Calculated properties

[WC] PtPdNi2Si2 (P4mm): E_f = -0.69 eV per atom
[DFT-PBEsol] RbMgSb (P4/nmm): orientationally averaged effective hole mass (harmonic average) = 0.481 m₀, VRH shear modulus G = 13.91 GPa, E_Hill = 34.53 GPa, C11 = 52.11 GPa, C12 = 7.77 GPa
[DFT-PBEsol] Lu2SnN (R-3m): N(E) within ~0.2 eV of E_F = 0.252 states/eV per atom, average v_F = 6.708 10⁵ m/s, VRH shear modulus G = 69.95 GPa, E_Hill = 173.3 GPa, C11 = 211.5 GPa, C12 = 51.85 GPa
[DFT-HSE06] Zn2STe (R3m): mean atomic volume = 24.3 Å³ per atom
[DFT-r2SCAN] NbV2C2 (R-3m) (remark: without LO-TO splitting): top zone-centre optical mode = 625 1/cm
[DFT (LDA)] trirutile MgBi2O6, biaxial ε_∥ = +1%, (001) plane: mean atomic volume = 12.9 Å³ per atom
[DFT-HSE06] AlCoRhNi (Pmmm) (remark: doubtful: it relaxed to a cell whose proportions differ from the given one's by over 8%): N(E) within ~0.2 eV of E_F = 0.291 states/eV per atom, spin polarisation near the Fermi level = -41.75 %, largest on-site spin moment = 2.117 μB
[HSE12] In3Ga3Sb2As4 (Cm): orientationally averaged effective hole mass (harmonic average) = 0.112 m₀
[non-SCC DFTB (tight binding)] β-cristobalite silicon(IV) oxide (I-42d), uniaxially strained by +3% along [100]: mean atomic volume = 14.6 Å³ per atom; vs experimental value: unstrained SiO2 (P3221): volume 12.57 Å³/atom (diffraction)
[MS-PBEl] LiAgO (F-43m): excess enthalpy over a mechanical mixture of Fm-3m Li2O and Fm-3m Ag2O = 193.2 meV atom⁻¹
[DFT-PBEsol] Zr3NbSi4 (Pm): mean atomic volume = 16.7 Å³ per atom
[OFR2] Sc2HfCdC (P4/mmm): N(E) within ~0.2 eV of E_F = 0.535 states/eV per atom
[DFT-HSE06] Cs2Mg2Si2O7 (P-31m): calculated energy band gap = 6.10 eV
[optB88-vdW] rhombohedral barium bismuth oxide: mean atomic volume = 17.4 Å³ per atom; vs experimental value: volume 16.52 Å³/atom (diffraction)
[DFT-r2SCAN] MgTiGa2 (P4/mmm), uniaxially strained by -0.8% along [001]: a-axis length = 4.085 Å, c-axis lattice parameter = 3.863 Å, volumetric mass density = 5.451 g cm⁻³, average nearest-neighbor distance ⟨d_NN⟩ = 2.811 Å, d_min(Ti–first shell) = 2.811 Å, maximum distance from Ti to its first-shell neighbors = 2.889 Å
[DFT-PBEsol] SrLaAgSeTe2 (Cmcm): mean atomic volume = 29.3 Å³ per atom